Calculated properties

Fe2IrPt8 (C2/m) by r²SCAN → average volume per atom 14.8 Å3/atom
C14H15Cl2HgN3 (P-1) by r²SCAN+rVV10 → average volume per atom 10.4 Å3/atom
CsNH2SO3 (Pnma) by r²SCAN → average volume per atom 15.1 Å3/atom; vs observed: CsNH2SO3 (P21/c): volume 14.83 Å³/atom (298 K, diffraction)
SrMgIr2Ga2 (P-3m1) by r²SCAN → average volume per atom 19.6 Å3/atom